mitrofanovite Pt3Te4 | PBEsol | mean atomic volume 23.2 A^3/atom; vs observed: volume 23.21 Å³/atom (diffraction)
Al4PtCa(110) surface [Cmcm, no. 63], d_slab = 12.1 Å | HISS | mean density of states in a window of roughly ±0.2 eV centred on E_F 0.260 states/eV per atom
NbSe4 [P4/mcc, no. 124] | PET-OMat-S (machine-learned potential) | formation energy -0.54 eV atom⁻¹
Hf2PdNi3Al2 [P-4m2], neutral Ni-on-Hf antisite, 32-atom cell, from the pure elements | PET-OMat-S (machine-learned potential) | formation energy E_f 1.60 eV
W3MoS6Se2 [P-6m2], neutral Se-on-S antisite (site 3 of 3), 36-atom cell | r2SCAN+rVV10 | average outward breathing displacement of the defect's nearest neighbours 0.041 Å | maximum atomic displacement in the host lattice 0.048 Å
Ti6Cr2C3N5 [P1], neutral C vacancy (site 2 of 3), 32-atom cell, from the pure elements | vdW-DF2 (remark: doubtful: it includes the strain energy of another functional's geometry) | formation energy E_f 0.90 eV
Hg5SeTe4 [Cm], (010) surface, 4.6 Å film | PBEsol+D3 | CBM depth below vacuum 3.60 eV
Ni8Pt2Fe5Mn [P1, no. 1] | PBEsol | ρ_calc 10.84 g/cm^3 | average nearest-neighbor distance ⟨d_NN⟩ 2.469 Å | length of lattice vector a 4.390 Å | cell length b 6.678 Å | length of lattice vector c 6.698 Å | mean interatomic distance between iron and its 12 nearest neighbouring atoms 2.515 Å
Zn2Ni3Ti(10-10) surface [P-3m1, no. 164], d_slab = 10.6 Å | r2SCAN+rVV10 | workfunction 4.04 eV
In2ZnMg6(10-10) surface [P-62m, no. 189], d_slab = 21.0 Å | rev-vdW-DF2 | workfunction 3.99 eV
Fe9Nb2La [C2/m, no. 12], Hf_Nb, substituted fraction x = 1/6 | MACE-MPA-0 (machine-learned potential) | ΔE_sub -0.80 eV
Sn2CdO2Br2 [C2/m, no. 12], two-dimensional structure, thickness of 3 layers | LDA | ionisation energy 5.98 eV
Al4CuNi2Ir [Pmm2, no. 25], neutral v_Ni (site 2 of 4), 32-atom supercell, referenced to the pure elements | r2SCAN | formation energy E_f 1.05 eV
Ni7Cu2 [P-62m] | EAM (force field) | shear modulus (VRH average) 48.53 GPa | E_VRH 131.9 GPa | elastic modulus C11 232.8 GPa | elastic modulus C12 129.1 GPa | elastic modulus C13 90.58 GPa | elastic modulus C33 314.1 GPa
AlGaIn2Te4(100) surface [C2, no. 5], d_slab = 10.5 Å | HISS (remark: doubtful: the cells may differ in a second way, such as a distortion that only some of them made, so their differences needn't come from the stated change) | computed lowest direct band-gap energy E_dir 0.997 eV
Ba3IrO6 [C2/m] | MACE-MPA-0 (machine-learned potential) (remark: not the ground state) | lowest Γ-point phonon frequency excluding acoustic modes (imaginary reported as negative) 65.92 cm^-1
TaMo [P4/nmm], (100) surface, 4.8 Å film | EAM (force field) | surface energy per unit area 2.49 J/m^2
Hf5S7Se3, two-dimensional structure | PBEsol | CBM depth below vacuum 5.13 eV
Al4NiGdGe2 [R-3m, no. 166] | r2SCAN | mean density of states in a window of roughly ±0.4 eV centred on E_F 0.214 states/eV per atom | highest spin moment of any atom 7.080 μB
LiSr2AgO4 [P4/mmm], neutral Li vacancy, 32-atom cell, from the pure elements | PET-OMat-S+D3(BJ) (machine-learned potential) | formation energy E_f 3.73 eV
Al5InTe3Se3 [Cm, no. 8] | PET-OMAD-S+D3(BJ) (machine-learned potential) | bulk modulus B 28 GPa
MnCaCl4 [P2/m, no. 10], two-dimensional structure, thickness of 2 layers | BEEF-vdW | highest spin moment of any atom 4.493 μB
Ga3BN3P(11-20) surface [P3m1, no. 156], d_slab = 7.9 Å | HISS | computed lowest direct band-gap energy E_dir 2.373 eV
Ge2STe [R3m] | PBEsol | formation energy -0.17 eV atom⁻¹
CoHf4P [P4/mcc, no. 124] | HSE06 (remark: doubtful: it includes the strain energy of another functional's geometry) | formation energy -0.54 eV atom⁻¹
SnCuSbSe3(010) surface [P2_1/m, no. 11], d_slab = 10.0 Å | HISS | CBM depth below vacuum 4.37 eV
RuCoP2(001) surface [P2_1/m, no. 11], d_slab = 17.3 Å | HSE06 | mean density of states in a window of roughly ±0.2 eV centred on E_F 0.187 states/eV per atom
In4PdPt2(10-11) surface [R-3m, no. 166], d_slab = 7.2 Å | LDA | computed E_g 0.00 eV
CsTiTe2 [C2/c], neutral Cs interstitial, 32-atom cell | LDA | net μ_spin per cell 9 μB | highest spin moment of any atom 1.419 μB
VCsSSe2(010) surface [P-1, no. 2], d_slab = 6.6 Å | LDA | net spin moment 0.00 Bohr magnetons per atom
Ag7Ni [Fm-3m, no. 225], Cd_Ag (next to 12 Ag), substituted fraction x = 1/28 | PET-OMAD-S (machine-learned potential) | ΔE_sub -0.20 eV
Zr6NO [R32, no. 155], C_O, substituted fraction x = 1/4 | r2SCAN (remark: doubtful: a label or description may not fit the structure that was computed) | ΔE_sub 4.13 eV